Q: What does HSE06 give for Co3MoNi2Pt2 (P-4m2) (external pressure of 4 GPa)?
A: The DOS within ~0.2 eV of E_F is 0.481 states/eV per atom, the spin polarisation near the Fermi level is 20.54 % and the maximum spin magnetic moment on a single atom is 2.122 Bohr magnetons.

Task: estimate the PBEsol result for Co2AlSn (Cmcm).
Answer: DOS within ~0.4 eV of E_F 0.520 states/eV per atom, spin polarisation near the Fermi level -0.89 %, maximum spin magnetic moment on a single atom 0.639 Bohr magnetons and energy measured from that of the P4/mmm ordering with an unlike-pair fraction of 67% -14.82 meV per atom

Task: estimate the LDA result for CuPdPtRu (F-43m).
Answer: DOS within ~0.2 eV of E_F 1.423 states/eV per atom, Fermi velocity averaged over the Fermi surface 2.126 10⁵ m/s, spin polarisation near the Fermi level -17.69 % and maximum spin magnetic moment on a single atom 1.168 Bohr magnetons

Q: What does HSE06 give for AgBrCuI (P3m1)?
A: The calculated lowest direct band-gap energy E_dir is 2.122 eV and the hole conductivity effective mass (directional harmonic mean) is 0.604 mₑ.

Q: What does r2SCAN+D3(BJ) give for C7H5Br2NO2 (P-1) (-3% uniaxial strain along [001], other dimensions held) (remark: doubtful)?
A: The average electron effective mass is 5.17 mₑ.

Q: What does PBEsol give for CrSn2 (I4/mcm)?
A: The cell volume per atom is 18.5 Å3/atom.
Experimentally, CrSn2 (Fddd) has a volume of 19.68 Å³/atom (diffraction).

Task: estimate the r2SCAN+D4 result for C16H8N2 (P-1) (external pressure of 1 GPa).
Answer: calculated lowest direct band-gap energy E_dir 1.507 eV

Q: What does AM05 give for PbRhF6 (R-3m) (on the lattice of BaRhF6) (remark: doubtful: the smearing may have much effect on the result)?
A: The magnetic moment per atom is 0.11 Bohr magnetons per atom.

Q: What does PBEsol give for CrHf2N4Zr (Pmmm)?
A: The incompressibility is 265 GPa.

Q: What does SevenNet-0 (machine-learned potential) give for In3NAsSb (Cm)?
A: The energy measured from that of the Cm ordering with an unlike-pair fraction of 33% is 0.368 meV per atom.

Q: What does HSEsol give for AgNiTi4 (P4/mmm) (biaxial ε_∥ = +2%, (110) plane)?
A: The cell volume per atom is 15.6 Å3/atom.

Task: estimate the MACE-MPA-0 (machine-learned potential) result for CdLi4N2 (C2/m).
Answer: incompressibility 62 GPa

Task: estimate the RPA@r2SCAN result for MgPd2Zr (P4/mmm).
Answer: relative energy E_rel (reference: Fm-3m structure) 32.78 meV per atom

Q: What does PBEsol give for Cd2Sn2S3Te (Cm)?
A: The formation energy is -0.42 eV atom⁻¹.

Q: What does MACE-MPA-0 (machine-learned potential) give for AgHfPt6 (Cmmm) (Cmmm atomic arrangement)?
A: The incompressibility is 203 GPa.

Q: What does r2SCAN give for HgSe6Zn5 (P1)?
A: The cell parameter a is 4.043 Å, the lattice parameter b is 6.920 Å, the unit-cell edge length c is 10.03 Å, the D_calc is 6.434 g/cm3 and the average nearest-neighbor distance is 2.479 Å.